SrZn2P2 (P-3m1) by PBEsol -> formation energy from the elements -0.70 eV atom⁻¹
K2SrC2O6 (R-3m) by LDA (remark: doubtful: it includes the strain energy of another functional's geometry) -> formation energy from the elements -2.26 eV atom⁻¹
WNb (Pm-3m) by PW91 -> formation energy from the elements -0.05 eV atom⁻¹
Pd2In3 (P-3m1) by PBEsol -> formation energy from the elements -0.50 eV atom⁻¹ [experiment: formation enthalpy -276.1 kJ/mol (powder, 320 K, tin solution calorimetry)]
H-phase Ti2CAl by PBE -> formation energy from the elements -0.74 eV atom⁻¹
SnSi5 (I-4m2) by LDA -> formation energy from the elements 0.10 eV atom⁻¹
LaCl3 (Fm-3m) by PET-OMat-S (machine-learned potential) -> formation energy from the elements -2.25 eV atom⁻¹ [experiment: LaCl3 (P63/m): formation enthalpy -2.7743 eV/atom (298 K, solution calorimetry)]
MgLi2O2 (P-3m1) by PBE+D4 -> formation energy from the elements -2.26 eV atom⁻¹
BaCu2Se2 (I4/mmm) by PBEsol -> formation energy from the elements -0.90 eV atom⁻¹
SnIn2 (Fm-3m) by r2SCAN -> formation energy from the elements 0.05 eV atom⁻¹
CaGaC (P4/nmm) by r2SCAN+D3(BJ) -> formation energy from the elements 0.24 eV atom⁻¹
LaRuSi (P63/mmc) by PBEsol -> formation energy from the elements -0.62 eV atom⁻¹
AgAuSn (R3m) by r2SCAN -> formation energy from the elements 0.08 eV atom⁻¹
HfZr2N3 (I4/mmm) by LAK (remark: doubtful: it includes the strain energy of another functional's geometry) -> formation energy from the elements -1.81 eV atom⁻¹
rock-salt HgS (Fm-3m) by LAK (remark: doubtful: it includes the strain energy of another functional's geometry) -> formation energy from the elements 0.20 eV atom⁻¹ [experiment: HgS (P3121): formation enthalpy -58 kJ/mol, or -0.3 eV/atom (298 K, thermochemical tables)]
TaAl (P4/mmm) by PBE -> formation energy from the elements -0.23 eV atom⁻¹ [experiment: TaAl (phase not stated): formation enthalpy -19.2 kcal/mol, or -0.416 eV/atom (298 K)]
xenotime-type LuPO4 by PBEsol -> formation energy from the elements -3.10 eV atom⁻¹ [experiment: formation enthalpy -1956 kJ/mol (powder, 298.15 K, oxide-melt solution calorimetry)]
TiH2 (P42/mnm) by rev-vdW-DF2 -> formation energy from the elements -0.30 eV atom⁻¹ [experiment: TiH2 (phase not stated): formation enthalpy -144 kJ/mol (298 K)]
fluorite TiO2 (Fm-3m) by MACE-MPA-0+D3(BJ) (machine-learned potential) -> formation energy from the elements -3.00 eV atom⁻¹ [experiment: TiO2 (phase not stated): formation enthalpy -944.7 kJ/mol (298 K)]
BaAlGeH (P3m1) by PET-MAD-S 1.6 (machine-learned potential) -> formation energy from the elements -0.64 eV atom⁻¹
willemite-II Si3N4 by PBE (remark: doubtful: it includes the strain energy of another functional's geometry) -> formation energy from the elements -1.00 eV atom⁻¹ [experiment: Si3N4 (P63): formation enthalpy -828 kJ/mol, or -1.226 eV/atom (powder, 298.15 K, fluorine combustion calorimetry)]
CsO3Br (R3m) by PBE -> formation energy from the elements -0.57 eV atom⁻¹ [experiment: formation enthalpy -89.82 kcal/mol (298 K)]
GaIn2As2Sb (I-4m2) by r2SCAN -> formation energy from the elements -0.30 eV atom⁻¹
PbTiS3 (P4mm) by r2SCAN -> formation energy from the elements -1.06 eV atom⁻¹
WRuCuAl5 (P4/mmm) by PBE -> formation energy from the elements -0.29 eV atom⁻¹
AlZrC2 (R-3m) by r2SCAN -> formation energy from the elements -0.18 eV atom⁻¹
PbTa2O6 (P-31m) by LDA -> formation energy from the elements -2.86 eV atom⁻¹
Hf2TiC3 (P-3m1) by PET-OMAD-S (machine-learned potential) -> formation energy from the elements -0.95 eV atom⁻¹
Zr2HfCN2 (I4/mmm) by MACE-MPA-0 (machine-learned potential) -> formation energy from the elements -1.55 eV atom⁻¹
Si2P2O (Cmc21) by WC (remark: doubtful: it includes the strain energy of another functional's geometry) -> formation energy from the elements -0.78 eV atom⁻¹
ordered Hf0.25Zr0.25Ti0.5N (I-4m2) by PBEsol -> formation energy from the elements -1.87 eV atom⁻¹
PbGe3O8 (Immm) by PBEsol -> formation energy from the elements -1.49 eV atom⁻¹